Calculated properties

We ran PBEsol on a sheet of ZrTaSe4 and found that its work function φ is 4.94 eV.
We ran r2SCAN on the (112̄0) trigonal NiAgIn surface [P3m1] (thickness t = 4.4 Å) and found that its work function φ is 4.38 eV.
We ran PBEsol on the (100) D022 NbAl₃ surface [I4/mmm] (thickness t = 7.7 Å) and found that its work function φ is 4.37 eV.
We ran PBEsol on the (111) gamma′-NbCo₃ surface (thickness t = 8.3 Å) and found that its work function φ is 4.97 eV.
When the (100) tetragonal YNi₂B₂C surface [I4/mmm] (thickness t = 5.3 Å) is calculated with RPBE, the work function φ is 3.90 eV.
We ran PBEsol on the (100) tetragonal TiVO₄ surface [P4̄2₁m] (thickness t = 6.8 Å) and found that its work function φ is 5.36 eV.
When a (110) slab of CaAu₂Cd (t ≈ 7 Å, outermost Ca atoms replaced with Mg) is calculated with WC, the work function φ is 4.27 eV.
When the (110) surface of ScInN2 [P4/mmm] (6.8 Å film) is calculated with PBEsol, the work function φ is 3.90 eV.
We ran PBEsol on the (100) tetragonal MgAg₃ surface [I4/mmm] (thickness t = 4.1 Å) and found that its work function φ is 4.19 eV.
We ran r2SCAN on the (100) surface of Ni3Sn [Pmmn] (4.2 Å film) and found that its work function φ is 4.71 eV.
When the (010) orthorhombic FeB₄ surface [Pnnm] (thickness t = 7.9 Å) is calculated with LDA (remark: doubtful), the work function φ is 6.00 eV.
When the (010) surface of PtPd2Ni3Si3 [Amm2] (15.9 Å film) is calculated with r2SCAN, the work function φ is 4.75 eV.
When the (010) orthorhombic Ba₃Al₂Si₂ surface [Immm] (thickness t = 5.1 Å) is calculated with r2SCAN, the work function φ is 2.25 eV.
We ran PBE on the (11-20) surface of CSi3 [P3m1] (5.1 Å film) and found that its work function φ is 5.15 eV.
When the (100) epsilon-Ag₃Sn surface (thickness t = 7.3 Å) is calculated with PBE, the work function φ is 4.35 eV.
We ran LDA on the (110) orthorhombic CoNiSi₂ surface [Pmm2] (thickness t = 4.4 Å) and found that its work function φ is 5.11 eV.
We ran PBEsol on the (110) cubic MnCoNi₂ surface [F4̄3m] (thickness t = 5.9 Å) and found that its work function φ is 4.89 eV.
When the (001) face-centered cubic Ir surface (thickness t = 5.8 Å) is calculated with PBE, the work function φ is 5.36 eV. Experiment gives it a work function of 5.67 eV (fcc, single crystal, (001) face).
We ran r2SCAN+rVV10 on the (100) surface of TaSiAs [P4/nmm] (7.0 Å film) and found that its work function φ is 4.55 eV.
We ran LDA on the (10-10) surface of ZrN [P63/mmc] (8.2 Å film) and found that its work function φ is 3.61 eV. Measurements on ZrN (Fm-3m) find a work function of 3.9 eV.
We ran r2SCAN on the (0001) hcp Ru surface [P6₃/mmc] (thickness t = 6.4 Å) and found that its work function φ is 4.98 eV. Experimentally, it has a work function of 5.4 eV ((0001) face).
We ran r2SCAN+D3(BJ) on a two-dimensional (2D) nanosheet of 1T-VS₂ (N = 2 layers) and found that its work function φ is 5.62 eV.
We ran r2SCAN on the (100) surface of SrPd2Ge2 [I4/mmm] (6.5 Å film) and found that its work function φ is 3.62 eV.
When a two-dimensional (2D) nanosheet of rhombohedral Bi₃Se₄ [R3̄m] (N = 2 layers) is calculated with PBE+D3, the work function φ is 4.84 eV.